DD-r2SCANH with spin-orbit coupling run on Ca2SnS4 [Fdd2, no. 43] finished: smallest vertical gap relative to the band gap E_g, both from DD-r2SCANH = 0.14 eV
DFT-r2SCAN run on GaSiO2 [P1, no. 1] finished: mean atomic volume = 15.1 Å^3/atom
DFT-r2SCAN run on Cs2Se [Fm-3m] finished: net magnetization = 0.00 μB/atom
DFT-r2SCAN run on Cu3AlO6 [P-1, no. 2] finished: net magnetization = 0.00 μB/atom
r2SCAN+rVV10 run on ZrSn2O6 [P2_1/c, no. 14] finished: crystallographic density D_x = 6.56 g/cc, decomposition energy (negative if stable) = 32 meV atom⁻¹, cohesive energy = 5.87 eV atom⁻¹
DFT-r2SCAN run on Hf5Nb7TeS5 [P4mm, no. 99] finished: bulk elastic modulus = 97 GPa
r2SCAN+rVV10 run on (101)-oriented ZnInGaS4 surface [I-4, no. 82] (remark: may be polar) finished: specific surface energy = 0.69 J/m²
optB86b-vdW run on CuTe2Cl [Pcca, no. 54] finished: crystallographic density D_x = 5.57 g/cc
r2SCAN+U run on Mg3Ti3O8 [C2/m, no. 12] finished: ΔH_f = -3.16 eV atom⁻¹
r2SCAN+U run on NiAs2O6 [P-31m, no. 162] finished: largest atom-resolved magnetic moment = 1.75 μ_B, μ_0M_s = 0.00 T, energy of the lowest non-ferromagnetic order relative to the ferromagnetic state = -6.5 meV per magnetic atom; vs measured: ordered moment 2.11 μB (for Ni, neutron powder diffraction)
DFT-HSE06 run on Ba2CuO3 [Immm, no. 71] finished: calculated VBM–CBM gap = 2.57 eV
r2SCAN+rVV10 run on MoFeGe [F-43m, no. 216] finished: G = 108 GPa, Young's modulus of elasticity = 280 GPa
r2SCAN+rVV10 run on RuSiO5 [P1, no. 1] finished: crystallographic density D_x = 4.01 g/cc, decomposition energy (negative if stable) = 101 meV atom⁻¹, cohesive energy = 5.43 eV atom⁻¹, total DOS at the Fermi energy = 0.23 per eV per atom
DFT-r2SCAN run on MoB2O6 [Cm, no. 8] finished: calculated direct band gap = 2.98 eV
DFT-r2SCAN run on (110)-oriented PaMn2GaGe surface [I4mm, no. 107] finished: specific surface energy = 1.78 J/m²
DFT-r2SCAN run on CaCdSe2 [P3m1, no. 156] finished: ΔH_f = -1.43 eV atom⁻¹
DFT-r2SCAN run on PdRu2O4 [P-1, no. 2] finished: ΔH_f = -0.73 eV atom⁻¹
r2SCAN+rVV10 run on Nb2Ni3P4 [Pnma, no. 62] finished: mean atomic volume = 14.0 Å^3/atom
r2SCAN+U+rVV10 run on BiNi3O6 [P2_12_12_1, no. 19] finished: mean atomic volume = 10.4 Å^3/atom
DFT-r2SCAN run on Na2MgSc2Te5 [P3m1, no. 156] finished: crystallographic density D_x = 4.60 g/cc, decomposition energy (negative if stable) = 25 meV atom⁻¹, cohesive energy = 3.65 eV atom⁻¹
DFT-r2SCAN run on SrZnSn5 [Cmc2_1, no. 36] finished: ΔH_f = -0.19 eV atom⁻¹
r2SCAN+DMFT at 600 K with a fixed double counting run on Ni2Mo3N6 [P6_3/mcm, no. 193], double counting: fixed, bands: r2scan, kelvin: 600 finished: magnetic-ion share of the DMFT DOS at the gap edge where that share is smaller (0 if gapless or if a wide band sets the gap) = 0.00 %
DFT-r2SCAN run on Ba2Sb2Te5 [Pnma] finished: net magnetization = 0.00 μB/atom
DFT-r2SCAN run on Sr2TiGeO6 [I4_1/amd, no. 141] finished: crystallographic density D_x = 5.67 g/cc, decomposition energy (negative if stable) = 20 meV atom⁻¹, cohesive energy = 5.86 eV atom⁻¹